Formula, Space group, Method, Result, expt.
K2CdSe2O6, R-3m, PBEsol, theoretical density 4.157 g/cm3; average nearest-neighbour interatomic distance 1.966 Å; length of lattice vector a 5.701 Å; unit-cell parameter c 18.93 Å; mean K-site bond distance (CN = 9) 2.958 Å, "a = 5.697, c = 18.949 Å (298 K, diffraction)"
trigonal CrTiSe₂, P-3m1, PBE, theoretical density 5.884 g/cm3; average nearest-neighbour interatomic distance 2.630 Å; unit-cell parameter c 6.229 Å; mean Se-site bond distance (CN = 6) 2.631 Å, -
rhombohedral VTi, R-3m, PBE, theoretical density 5.299 g/cm3; average nearest-neighbour interatomic distance 2.792 Å; length of lattice vector a 2.803 Å; unit-cell parameter c 13.65 Å; minimum distance from V to any other atom 2.792 Å, -
monoclinic SnC₃O₈, C2, PBEsol, theoretical density 4.158 g/cm3; average nearest-neighbour interatomic distance 1.421 Å; length of lattice vector a 5.861 Å; b-axis length 5.916 Å; unit-cell parameter c 6.513 Å; interaxial angle β in the conventional cell 90.26 degrees, -